Ir2CoZn (space group P4mm), (110) surface, 7.6 Å film by r2SCAN (remark: doubtful) → E$_{vac}$ − E$_F$ 4.99 eV
CdAs2 (space group Pna21), neutral As vacancy (site 2 of 2), 24-atom cell, Cd-rich by HSE06 (remark: doubtful: it includes the strain energy of another functional's geometry) → defect formation energy 1.97 eV
Sc$_3$Cu$_2$Al (space group P4/mmm, no. 123), neutral scandium vacancy defect (VSc) (8-fold site), 24-atom supercell, referenced to the pure elements by r2SCAN → defect formation energy 2.22 eV
PtTe2 (space group P63mc), sheet, 1 layer by LDA → theoretical direct band gap 1.097 eV [experiment: PtTe2 (layered 1T, P-3m1): band gap 0.5 eV (monolayer, scanning tunneling spectroscopy)]